DFT results

Task: estimate the DFT (r2SCAN) result for Y2Sc3Rh2 in C2/c, no. 15.
Answer: volume 23.1 Å³/atom

Q: What does DFT (r2SCAN) give for Zr3Nb2Ge3 in P63/mcm?
A: The volume is 18.6 Å³/atom.

Q: What does DFT (r2SCAN) give for Ta2Nb3Mo2 in R-3m, no. 166?
A: The volume is 17.2 Å³/atom.

Q: What does DFT (r2SCAN) give for Sc6GeS3 in C2/m, no. 12?
A: The volume is 20.7 Å³/atom.

Task: estimate the hybrid DFT (HSE06) result for SrMg2Sb2 in P-3m1.
Answer: volume 30.3 Å³/atom
Measurements on it find a volume of 29.96 Å³/atom (diffraction).

Q: What does DFT (r2SCAN) give for SrIn2P2 in P63/mmc?
A: The volume is 26.4 Å³/atom.
Measurements on it find a volume of 25.86 Å³/atom (90 K, diffraction).

Task: estimate the r2SCAN+U result for ZnNi3B4O10 in P1, no. 1.
Answer: volume 9.4 Å³/atom

Q: What does DFT (PBEsol) give for LaAuCd in P-62m, no. 189?
A: The volume is 24.3 Å³/atom.
As measured, LaAuCd (P-62m) has a volume of 24.74 Å³/atom (diffraction).

Task: estimate the revTPSS result for B2 ScRu in Pm-3m.
Answer: volume 16.1 Å³/atom
As measured, ScRu (Pm-3m) has a volume of 16.43 Å³/atom (diffraction).

Q: What does DFT (r2SCAN) give for MgRhSn2 in Cmcm, no. 63?
A: The volume is 20.3 Å³/atom.

Task: estimate the r2SCAN+rVV10 result for Cu2MgIn2S5 in Cm, no. 8.
Answer: volume 21.2 Å³/atom

Q: What does DFT (r2SCAN) give for Ti4MoSe4 in I4/m, no. 87?
A: The volume is 18.0 Å³/atom.

Task: estimate the DFT (r2SCAN) result for MnCo2Al4 in R-3m.
Answer: volume 13.2 Å³/atom

Q: What does DFT (r2SCAN) give for Cs2GeI2Cl4 in I4/mmm, no. 139?
A: The volume is 34.9 Å³/atom.

Task: estimate the DFT (r2SCAN) result for UCoNi in Imma, no. 74 (no spin).
Answer: volume 13.7 Å³/atom

Task: estimate the r2SCAN+rVV10 result for Ti4Ni2As3 in P2_1/m, no. 11.
Answer: volume 14.3 Å³/atom

Q: What does DFT (r2SCAN) give for silicon monotelluride in Pnma, no. 62?
A: The volume is 28.4 Å³/atom.

Q: What does DFT (r2SCAN) give for LiSc2O3 in Immm, no. 71?
A: The volume is 10.3 Å³/atom.

Task: estimate the DFT (r2SCAN) result for LiSc3S4 in C2/m, no. 12.
Answer: volume 17.6 Å³/atom

Task: estimate the r2SCAN+rVV10 result for Ag2Cu2TiS4 in I-42m.
Answer: volume 19.5 Å³/atom

Task: estimate the r2SCAN+rVV10 result for erbium orthoborate in C2/c, no. 15.
Answer: volume 10.5 Å³/atom
Experiment gives ErBO3 (C2/c) a volume of 10.79 Å³/atom (293 K, diffraction).

Task: estimate the DFT (r2SCAN) result for CrBO3 in R-3c.
Answer: volume 8.6 Å³/atom
Experiment gives CrBO3 (R-3c) a volume of 8.59 Å³/atom (diffraction).

Task: estimate the DFT (r2SCAN) result for Pb2Y2O7 in Fd-3m, no. 227.
Answer: volume 13.8 Å³/atom

Task: estimate the DFT (r2SCAN) result for Na2Pt3Ge in R-3m, no. 166.
Answer: volume 17.2 Å³/atom

Q: What does r2SCAN+rVV10 give for In4GeSb2Te in I-42m, no. 121?
A: The volume is 33.5 Å³/atom.

Task: estimate the hybrid DFT (HSE06) result for MgZn4S5 in P3m1.
Answer: volume 20.5 Å³/atom

Task: estimate the hybrid DFT (HSE06) result for CdPo in F-43m.
Answer: volume 38.5 Å³/atom
As measured, CdPo (F-43m) has a volume of 37.01 Å³/atom (diffraction).

Task: estimate the DFT (r2SCAN) result for ScCoGe in Pnma, no. 62.
Answer: volume 15.4 Å³/atom

Q: What does r2SCAN+rVV10 give for Mg4MnS5 in I-4, no. 82?
A: The volume is 22.3 Å³/atom.

Q: What does DFT (r2SCAN) give for Ca3WO6 in R-3?
A: The volume is 13.8 Å³/atom.
In the lab, Ca3WO6 (P21/c) shows a volume of 12.91 Å³/atom (diffraction).

Q: What does r2SCAN+U give for Ag2NiMnO4 in P2/m, no. 10?
A: The volume is 11.8 Å³/atom.

Task: estimate the DFT (r2SCAN) result for Hf3ZrBN3 in Pm-3m, no. 221.
Answer: volume 12.2 Å³/atom